formula, space group, case, experimental value, theory, volume [Å³/atom]
MgB4 (magnesium tetraboride), Pnma, -, volume = 9.04 Å³/atom (diffraction), SevenNet-0 (machine-learned potential), 8.9
LaIrAl6, P4/mmm, -, -, vdW-DF2, 20.9
MgCoPb, P4/nmm, -, -, HSE, 18.7
WMo15, Pm-3m, -, -, GGA-PBEsol, 15.3
Mg3YLu2Pd2Au, Amm2, -, -, PET-OMat-S (machine-learned potential), 21.6
TiNb3Ga4, Pmm2, (001) in-plane biaxial strain of +3%, -, PET-MAD-S 1.6 (machine-learned potential), 17.2
NS2, Im-3, -, -, rev-vdW-DF2, 20.2
Fe5CoNi, Cm, -, -, MEAM (force field), 11.6
Ru9Pt, P-6m2, -, -, GGA-PBEsol, 13.5
La3GeS2, C2/m, C2/m order, -, r²SCAN, 27.5
Ba4SnH10, I4/m, -, -, GGA-PBEsol, 18.5
Ba2LaNbO6, C2/m, uniaxial strain ∥ [010]: -1.5%, unstrained Ba2LaNbO6 (C2/m): volume = 16.10 Å³/atom (diffraction), GGA-PBEsol, 15.7
TiPdSi2, P4/mmm, (001) in-plane biaxial strain of -1%, -, DFT-LDA, 13.5
Cd3Sn2S3Te2, R3m, -, -, PET-OMAD-S (machine-learned potential), 24.0
Cs2TlBr3, Immm, -, -, PET-OMat-S (machine-learned potential), 46.3
CdHgZn2S4, I-42m, +2% uniaxial strain along [001], -, r²SCAN, 22.5
Cu2CdSnSeTe3, Aem2, -, -, MACE-MPA-0 (machine-learned potential), 29.7
SnPtS3Se, Pm, -, -, rev-vdW-DF2, 21.5
FePdNi, Amm2, -, -, GGA-PBEsol, 12.2
Sn4S4SeTe3, P3m1, -1% biaxial strain in the (0001) plane, -, r2SCAN+D3(BJ), 26.5
Ag2CoSiTe4, I-42m, +2.4% biaxial strain in the (001) plane, -, PET-OMat-S (machine-learned potential), 30.0
Pb2AlTaO6, P4/mmm, P4/mmm order with 67% unlike pairs, -, PET-OMAD-S (machine-learned potential), 12.1
WMo3S7Se, P3m1, -, -, HSE06+D3(BJ), 16.9
Cu3AgAl4O8, R-3m, -, -, BLYP+D3(BJ), 10.3
NiAgCuAl, Pmmm, (001) in-plane biaxial strain of +1%, -, mBEEF, 13.1
W3GaC2, P6_3/mmc, -, -, r²SCAN, 12.4
C10H7F2N3O, P-1, P = 0.5 GPa, "C10H7F2N3O (P-1) at ambient pressure: volume = 10.66 Å³/atom (294 K, diffraction)", rVV10, 9.6
BaMn3O4, Cmmm, -, -, GGA-PBEsol, 14.5
SnSi4Ge4C, Cm, -, -, PET-OMat-S (machine-learned potential), 20.4
Cd4Be3S6Se, R3m, -, -, PET-MAD-S 1.6 (machine-learned potential), 20.8
RhRu4Ni3, P2/m, -, -, r²SCAN, 12.6
TiSOCl6, P-1, (001) in-plane biaxial strain of -3%, -, PET-OMAD-S+D3(BJ) (machine-learned potential), 21.9